[hybrid DFT (HSE06)] potassium lithium lutetium oxide (K2Li4Lu4O9) in C2/m, monoclinic (remark: without LO-TO splitting): maximum zone-center phonon frequency (no LO-TO splitting) = 692 cm^-1
[DFT (r2SCAN)] magnesium cobalt boride (MgCoB4) in Pbam, orthorhombic: B_0 = 211 GPa
[hybrid DFT (HSE06)] Rb2LiYCl6 in Fm-3m: theoretical minimum direct band gap = 6.35 eV, theoretical E_g (with SOC) = 6.31 eV
[DFT (r2SCAN)] CuAu2TaTe4 in P-42c: net magnetization = 0.0 μB/atom
[DFT (r2SCAN)] intermetallic Ba3La2ZnPb3 in P6_3/mcm, hexagonal: mass per unit volume = 6.73 g/cm^3, energy above the convex hull of competing phases = 175 meV per atom, cohesive energy = 3.21 eV atom⁻¹, density of states at the Fermi energy = 0.27 per eV per atom
[DFT (r2SCAN)] magnesium beryllium silicide (MgBeSi) in F-43m, cubic: formation energy from the elements = 0.1 eV atom⁻¹
[r²SCAN+U] LuCu6Ta7O22 in R-3, (10-11) surface: E_surf = 1.2 J m-2
[r²SCAN+rVV10] In5Al4P9 in I-4m2: mass per unit volume = 3.84 g/cm^3, energy above the convex hull of competing phases = 15 meV per atom, cohesive energy = 3.85 eV atom⁻¹
[AMSET without the carriers' screening of phonons (r²SCAN's bands fitted to HSE06's, with spin-orbit coupling)] BiRh3S6 in P-31c, temperature: 900, bands: hse06, carriers: holes, doping: 19: S (AMSET, p = 10¹⁹ cm⁻³, T = 900 K) = 364 μV/K, p-type PF_max (AMSET, 900 K) = 17.8 μW/(cm K²), peak thermoelectric power factor (PF) for holes along the most favorable axis calculated with AMSET at 900 K = 19.3 μW/(cm K²), thermoelectric power factor (PF) anisotropy ratio, best/worst axis, with hole doping optimized for the best axis (AMSET, T = 900 K) = 1.3, peak p-type ZT at 900 K with an assumed lattice thermal conductivity = 1.11
[a fit to the RPA's screening (on r²SCAN's bands)] cesium bismuth scandium oxide (CsBiSc2O6) in R-3, rhombohedral: range-separation parameter = 1.24 Å⁻¹
[r²SCANh] calcium antimonide in P-3m1, trigonal: theoretical minimum direct band gap = 2.40 eV, mass per unit volume = 3.55 g/cm^3, energy above the convex hull of competing phases = 20 meV per atom
[isotropic Eliashberg theory in r²SCAN] titanium niobium tungsten carbide (Ti2NbWC4) in P6_3/mmc, hexagonal: superconducting transition temperature from isotropic Eliashberg theory = 4.5 K
[r²SCAN, of the electrons alone, at long wavelengths] Rb2NaSbSeS3 in Cm: birefringence = 0.080, refractive index n = 1.994
[DFT (r2SCAN)] tin tantalum oxide (SnTa2O6) in Pnma, orthorhombic: cell volume per atom = 14 Å³ per atom; vs lab value: SnTa2O6 (Cc): volume 12.85 Å³/atom (diffraction)
[hybrid DFT (HSE06)] ZnS in Pa-3: high-frequency dielectric constant ε_∞ = 6.14, wavenumber of the lowest optical phonon at the Γ point = 76 cm^-1, highest Γ-point phonon frequency including LO–TO splitting = 341 cm^-1; vs lab value: ZnS (zincblende, F-43m): electronic permittivity 5
[DFT (r2SCAN)] intermetallic CaMgNi4 in F-43m, cubic: formation energy from the elements = -0.1 eV atom⁻¹